At the PBE+D3(BJ) level, rock-salt BaS [No. 225] ((001) in-plane biaxial strain of -1%) (remark: doubtful) shows an average electron effective mass of 0.42 m_0.
According to mBJ, AlBN2 [No. 160] ((11-20) in-plane biaxial strain of -1%) has a computed minimum direct energy gap of 5.366 eV.
According to SevenNet-0 (machine-learned potential), TiNb2CN2 [No. 187] has a formation energy of -0.9 eV atom⁻¹.
According to DFT (r2SCAN), WC-type NbN [No. 187] (under uniaxial strain of +1% in the [11-20] direction) has a computed electronic band gap of 0.0 eV. In experiments on unstrained NbN (δ, cubic, Fm-3m), the band gap is 0 eV (a metal, no gap).
According to hybrid DFT (HSE06), cubic BN (under 16 GPa pressure) has a computed minimum direct energy gap of 10.74 eV. As measured, BN (hexagonal (layered), P63/mmc) has a smallest direct gap of 6.42 eV (film, 300 K, photocurrent excitation spectroscopy).
At the DFT-PBEsol level, Na2Se [Fm-3m] (on the lattice of Na2S) (remark: doubtful) shows a directionally averaged hole effective mass (harmonic mean) of 0.726 m_0.
According to revTPSS, ordered Sc0.5Al0.5N [No. 156] has a cell volume per atom of 13 Å³/atom.
At the DFT-PBEsol level, ordered Ga0.5In0.5N [No. 166] shows a cell volume per atom of 11 Å³/atom.
According to DFT-PBE, rock-salt YS [No. 225] has an electronic DOS in a window of about ±0.4 eV centered on the Fermi energy of 0.438 states/eV per atom.
At the PET-OMAD-S (machine-learned potential) level, NaN3 [R-3m] (+2% uniaxial strain along [0001]) shows a cell volume per atom of 15 Å³/atom.
According to DFT-PBEsol, Ti3NbH8 [Pm-3m] has an electronic DOS in a window of about ±0.4 eV centered on the Fermi energy of 0.443 states/eV per atom, a Hill-averaged shear modulus G_H of 9.29 GPa, an E_Hill of 27.33 GPa, a frequency of the highest optical mode at Γ in the computed cell of 1403 cm-1, a ΔE_mix vs. Fm-3m TiH2 and Fm-3m NbH2 of 0.655 meV per atom and a VRH Poisson's ratio of 0.472.
At the mBJ level, rutile HfO2 shows an average electron effective mass of 0.88 m_0.
At the DFT-PBEsol level, ZrTaCN [P4/mmm] shows a cell volume per atom of 11 Å³/atom.
According to PET-OMAD-S (machine-learned potential), ordered LaAs0.75P0.25 [No. 221] has a cell volume per atom of 29 Å³/atom.
At the DFT (r2SCAN) level, CrB-type NbB [No. 63] shows a cell volume per atom of 11 Å³/atom. Experiment gives it a volume of 11.39 Å³/atom (diffraction).
According to r²SCAN+D4, rock-salt MgO (under 1.5 GPa pressure) has an average electron effective mass of 0.37 m_0.